Compound  Symmetry  System  Method  Remark  Result  lab value
rhombohedral IrBaF₆  R-3m  -  LDA  -  energy of formation -2.67 eV/atom  -
Rb2AsCl5  I4mm  -  GGA-PBEsol  doubtful  mean electron mass 1.38 m_e  -
Ba2ZrSnN4  I-4  -  optB88-vdW  -  shear modulus (Hill average) 28.22 GPa; Young's modulus (Hill average) 75.57 GPa; elastic constant C11 171.1 GPa; elastic constant C12 57.84 GPa; elastic constant C13 66.70 GPa  -
cubic Ni₃RuSi₈  Pm-3m  (001) biaxial strain, ε = +2.4%  r²SCAN  -  volume 13.7 Å³/atom  -
monoclinic SiC  Cm  P = 3 GPa  HSE06  -  volume 10.3 Å³/atom  SiC (27-layer polytype, R3m) at ambient pressure: volume = 10.34 Å³/atom (diffraction)
trigonal Ag₂LaSrAs₂  P-3m1  -  r²SCAN  without LO-TO splitting  top optical phonon 189 cm-1  -
tetragonal ordered AlSb₀.₅As₀.₅  P4/mmm  -  PET-OMat-S (machine-learned potential)  -  lowest optical phonon at the zone centre (negative if imaginary) -78.25 cm⁻¹  -
hexagonal IrB  P6₃/mmc  -  r²SCAN  -  energy of formation -0.22 eV/atom  -
tetragonal SnAg₂LaGe  I4mm  -  GGA-PBEsol  -  phonon-limited resistivity at 300 K 19.5 μΩ cm  -
rhombohedral Zn₃CdSTe₃  R3m  -  B1WC  -  volume 26.9 Å³/atom  -
GaAlN2  R-3m  +2.4% uniaxial strain along [11-20]  HSE03  -  computed smallest direct gap 3.684 eV  -
triclinic Au₂La₂S₅O  P1  -  r²SCAN  -  energy of formation -1.38 eV/atom  -
ZrHfZn  I4mm  -  HSE06  -  lowest optical phonon at the zone centre (negative if imaginary) 142.2 cm⁻¹  -
MnGa2S4  I-4  +3% biaxial strain in the (001) plane  r²SCAN  without LO-TO splitting  top optical phonon 356 cm-1  -
trigonal Pt₂TiSe₃Te₃  P3m1  -  rVV10  -  lowest optical phonon at the zone centre (negative if imaginary) 25.76 cm⁻¹  -
trigonal YCa₂S₃  P-3m1  +1.5% [0001] uniaxial strain  HSE06  without LO-TO splitting  top optical phonon 308 cm-1  -